Simulation summary

PbReO$_4$Cl (space group Pmn2$_1$) was studied in GGA-PBE, where its calculated min. direct gap equals 3.73 eV.
Within r²SCAN, Sc2OsCd (space group Fm-3m) is found to have a D$_{calc}$ of 8.81 g cm⁻³, an atomization energy per atom of 4.69 eV atom⁻¹ and a total DOS at the Fermi energy of 0.44 per eV per atom.
Within r²SCAN, Ba2LaCu3O7 (space group Pmmm) is found to have an enthalpy of formation of -2.03 eV atom⁻¹.
Within HSE06, CsFe$_2$F$_6$ (space group Imma) is found to have a calculated energy gap of 1.46 eV.
Within r²SCAN+U+rVV10, Li$_2$Co(PO$_4$)F (space group Pnma) is found to have an enthalpy of formation of -2.46 eV atom⁻¹.
Within r²SCAN, Gd2ReO5 (space group P4/n) is found to have an enthalpy of formation of -3.02 eV atom⁻¹.
Within r²SCAN, of the electrons alone, at long wavelengths, merwinite (Ca$_3$MgSi$_2$O$_8$) is found to have a refractive index of 1.743 and a linear birefringence of 0.024. Experiment gives it a refractive index of 1.711 (merwinite, at 589 nm) and a size of the birefringence of 0.01 (merwinite, at 589 nm).
Within HSE06+D3, 1T-GeS$_2$ (space group P-3m1) (spin-paired calculation) is found to have a calculated energy gap of 1.47 eV. Experimentally, GeS2 (amorphous, glass) has an optical gap of 3.2 eV (approximate).
orthorhombic perovskite CsCaI$_3$ was studied in r²SCAN+rVV10, where its D$_{calc}$ equals 4.13 g cm⁻³, its energy relative to competing phases equals 15 meV per atom and its atomization energy per atom equals 3.31 eV atom⁻¹. In experiments on it, the density is 4.1 g/cm³ (single crystal).
Within r²SCAN, Na$_3$Li$_4$Cu$_2$Br$_{11}$ (space group P-1) is found to have a D$_{calc}$ of 3.54 g cm⁻³, an energy relative to competing phases of 43 meV per atom and an atomization energy per atom of 2.93 eV atom⁻¹.
Within GGA-PBE, rutile SnO$_2$ is found to have a D$_{calc}$ of 6.63 g cm⁻³, an energy relative to competing phases of -450 meV per atom and an atomization energy per atom of 4.75 eV atom⁻¹. Experiment gives it a density of 6.85 g/cm³ (tetragonal, 298 K) and a cohesive energy of 4.7714 eV per atom (atomisation enthalpy at 298 K).
C1b MgAgAs was studied in GGA-PBE, where its volume equals 21.2 Å^3/atom. In the lab, it shows a volume of 20.25 Å³/atom (diffraction).
Ba$_2$ZnAs$_2$ (space group Ibam) was studied in r²SCAN, where its shear modulus G equals 21.7 GPa and its tensile modulus equals 55 GPa.
Sc$_2$NiB$_2$ (space group Immm) was studied in r²SCAN, where its enthalpy of formation equals -0.49 eV atom⁻¹.
PrCrGe$_3$ (space group P6$_3$/mmc) was studied in GGA-PBE (remark: 4f moments left out), where its maximum local magnetic moment equals 1.55 Bohr magnetons, its μ_0M_s equals 0.17 T, its modulus of the electron spin polarization P(E$_F$) equals 45 % and its magnetic energy difference ΔE = E$_{other}$ − E$_{FM}$ (lowest-energy other order) equals 14 meV per magnetic atom.
MgGe(OH)$_6$ (space group P1) was studied in r²SCAN+U+rVV10, where its volume equals 7.2 Å^3/atom.
Sc$_2$Ni$_2$SnTe (space group C2) was studied in GGA-PBE, where its D$_{calc}$ equals 6.52 g cm⁻³, its atomization energy per atom equals 4.69 eV atom⁻¹ and its total DOS at the Fermi energy equals 0.05 per eV per atom.
Within r²SCAN+U, monoclinic Sr$_3$Cr$_2$O$_8$ is found to have a maximum local magnetic moment of 0.77 Bohr magnetons, a μ_0M_s of 0.00 T and a magnetic energy difference ΔE = E$_{other}$ − E$_{FM}$ (lowest-energy other order) of -1 meV per magnetic atom. In the lab, Sr3Cr2O8 (C2/c) shows a saturation moment per atom of 0.1515 μB (monoclinic, orbitally ordered, single crystal, in a saturating field, 1.5 K, pulsed high-field magnetisation).
α-Pb$_2$BiVO$_6$ was studied in HSE06, where its calculated energy gap equals 3.73 eV.
RbMnO$_2$ (space group Cmcm) was studied in r²SCAN+rVV10, where its volume equals 18.6 Å^3/atom.
Within r²SCAN, Cs$_2$Sr$_3$Ge$_2$Si$_6$ (space group R-3m) is found to have a volume of 37.5 Å^3/atom.
Within r²SCAN, Gd2BeSi2 (space group P4/mbm) is found to have a D$_{calc}$ of 6.33 g cm⁻³, an energy relative to competing phases of 239 meV per atom, an atomization energy per atom of 4.74 eV atom⁻¹ and a total DOS at the Fermi energy of 0.28 per eV per atom.
Th$_2$AgAuIn$_2$ (space group P6$_3$mc) was studied in r²SCAN, where its total magnetic moment per atom equals 0.00 Bohr magnetons per atom.
Rb$_2$Mn$_3$SnAs$_4$ (space group Cm) was studied in r²SCAN+rVV10, where its energy relative to competing phases equals 6 meV per atom.
Within HSE06, RhGe3BP4 (space group P1) is found to have a calculated min. direct gap of 1.82 eV.
Within r²SCAN, Mn$_2$Fe$_2$Se$_5$ (space group I-4) is found to have an enthalpy of formation of -0.59 eV atom⁻¹.
Within r²SCAN+U, KFe$_4$Nb$_3$O$_{12}$ (space group P1) is found to have a calculated energy gap of 1.10 eV.
Within r²SCAN, IrZnLi₄O₆ (space group Cm) is found to have a maximum local magnetic moment of 1.06 Bohr magnetons, a μ_0M_s of 0.00 T and a magnetic energy difference ΔE = E$_{other}$ − E$_{FM}$ (lowest-energy other order) of -17 meV per magnetic atom.
LiYSn (space group P6$_3$mc) was studied in GGA-PBE, where its enthalpy of formation equals -0.68 eV atom⁻¹.
NaNi$_2$Te$_3$ (space group R-3m) was studied in r²SCAN, where its volume equals 30.6 Å^3/atom.
Within r²SCAN, Mg(BrO$_3$)$_2$ (space group P2$_1$/c) is found to have a volume of 14.7 Å^3/atom.
RbAuSe$_2$ (space group Pmmm) was studied in HSE06, where its calculated min. direct gap equals 1.56 eV, its D$_{calc}$ equals 5.58 g cm⁻³ and its energy relative to competing phases equals 29 meV per atom.